First-principles data

## ordered SnS1.6Se0.4 (P3m1, No. 156)
HSE06@PBE results
computed direct gap E_g,dir: 1.861 eV

## AgInSSe (Cc, No. 9), same cell size and shape as AgGaSSe
PBEsol0 results
computed direct gap E_g,dir: 2.121 eV

## WZ GaAs, +2.4% [11-20] uniaxial strain
Tersoff (force field) results
remark: without LO-TO splitting
highest optical phonon frequency at Γ: 345 cm^-1
expt.: GaAs (P63mc): highest zone-centre phonon 267 cm⁻¹ (nanostructure, Raman scattering at room temperature)

## Li2VO3 (Cc, No. 9), NM calculation
DFT-PBE results
energy relative to the solution obtained from ferromagnetic initial spins: 128.6 meV per V atom

## HgZn2SeTe2 (P3m1, No. 156), -1.2% equibiaxial strain in (0001)
PET-OMat-S (machine-learned potential) results
strain energy: 1.917 meV atom⁻¹
average in-plane stress (tensile positive): -0.895 GPa

## MgCl2, sheet
PBE+D3(BJ) results
computed direct gap E_g,dir: 6.093 eV

## Sb4GaVO10 (Cm, No. 8), (001) in-plane biaxial strain of -2.4%, no out-of-plane cell relaxation
DFT-PBE results
average nearest-neighbor distance: 1.901 angstrom
shortest bond length from V to its first coordination sphere: 1.718 angstrom
maximum first-shell V–neighbour separation r_max: 1.730 angstrom

## half-Heusler TaFeSb (F-43m, No. 216)
DFT (LDA) results
remark: without LO-TO splitting
highest optical phonon frequency at Γ: 286 cm^-1

## MgZnHf2O6 (R3, No. 146), 6 GPa
GLLB-SC results
computed direct gap E_g,dir: 7.718 eV

## HfV3O8 (P-4m2, No. 115)
DFT-PBE results
average DOS within approximately ±0.4 eV of the Fermi level: 0.529 states/eV per atom
spin polarization ratio near the Fermi energy: 95.79 %

## PtNi3SnSi (P3m1, No. 156)
DFT-PBE results
average DOS within approximately ±0.4 eV of the Fermi level: 0.524 states/eV per atom

## LiAgTa2O6 (R32), +1.5% biaxial strain in the (0001) plane
PET-OMat-S (machine-learned potential) results
average volume per atom: 12.0 Å³/atom

## LaScO3 (P3m1, No. 156)
DFT-PBE results
total (electronic + ionic) dielectric constant: 25.8
expt.: LaScO3 (Pnma): static permittivity 30 (298 K)

## B6N5As (R32, No. 155)
rVV10 results
K_0: 111 GPa

## HfTaFe4 (P63mc), -1.5% biaxial strain in the (0001) plane
DFT-PBE results
remark: doubtful
magnetic moment per atom: 0.81 μB per atom

## Li2CdZnF6 (R3, No. 146), -1% equibiaxial strain in (11-20)
DFT-PBEsol results
strain energy: 0.746 meV atom⁻¹
average in-plane stress (tensile positive): -0.997 GPa

## La3In (P63/mmc)
DFT-PBE results
average DOS within approximately ±0.2 eV of the Fermi level: 1.297 states/eV per atom

## CrNbO4 (Cmmm, No. 65), +2.25% [010] uniaxial strain
revPBE results
magnetic moment per atom: 0.50 μB per atom

## LaBi2 (Cmmm)
PBE+D3(BJ) results
average volume per atom: 31.6 Å³/atom

## FeVS2Se2 (P-6m2)
PBE+D3(BJ) results
formation energy per atom: -0.54 eV per atom

## WSSe (P-3m1), +1% uniaxial strain along [11-20]
PBE+D3(BJ) results
directionally averaged hole effective mass (harmonic mean): 0.722 m_0
strain energy: 1.174 meV atom⁻¹
stress along the uniaxial loading direction (positive for tension): 2.071 GPa

## YTiO3 (Pm-3m, No. 221)
DFT-PBE results
Poisson's ratio (Hill): 0.361
longitudinal sound speed in the polycrystalline material: 7.148 km s⁻¹
isotropic aggregate V_S: 3.334 km s⁻¹
Debye temperature from elastic constants: 491.8 K

## rock-salt ZnO
GW (G0W0 from LDA) results
computed electronic band gap: 2.63 eV
expt.: ZnO (P63mc): band gap 3.35 eV (300 K)

## CsCl-type RuAl
revPBE results
average volume per atom: 13.7 Å³/atom
expt.: volume 13.39 Å³/atom (diffraction)

## Ta3Mo2CrN6 (C2/m)
DFT-PBE results
shortest bond length from N to its first coordination sphere: 2.127 angstrom
maximum first-shell N–neighbour separation r_max: 2.269 angstrom

## BeFeNi2 (P4/mmm, No. 123), +0.75% equibiaxial strain in (001)
PET-OMat-S (machine-learned potential) results
average volume per atom: 10.1 Å³/atom

## ordered Ge1.5Sn1.5N4 (R-3m, No. 166), -2% equibiaxial strain in (11-20)
SevenNet-l3i5 (machine-learned potential) results
strain energy: 11.19 meV atom⁻¹
average in-plane stress (tensile positive): -7.614 GPa

## Cu3Pt (Pm-3m)
DFT-PBE results
average volume per atom: 13.0 Å³/atom

## MnFe2 (P-3m1, No. 164), +0.75% equibiaxial strain in (0001)
MACE-MPA-0 (machine-learned potential) results
average volume per atom: 11.2 Å³/atom

## Ti2CoSi (F-43m, No. 216), -2% equibiaxial strain in (001)
DFT (r2SCAN) results
highest spin magnetic moment among all atomic sites: 1.394 μB

## Mn2CoNi (Pmmm, No. 47), +2.4% equibiaxial strain in (010)
MEAM (force field) results
strain energy: 7.846 meV atom⁻¹
average in-plane stress (tensile positive): 4.361 GPa

## CdMnBi2 (P4/nmm, No. 129)
DFT (r2SCAN) results
remark: not the ground state
computed electronic band gap: 0.00 eV